Computed values

LaSb2 (lanthanum diantimonide) [P21/c] by MACE-MPA-0 (machine-learned potential) → formation energy -0.89 eV/atom; vs experiment: LaSb2 (Cmce): formation enthalpy = -276 kJ/mol, or -0.954 eV/atom (300 K, direct-reaction isoperibol calorimetry)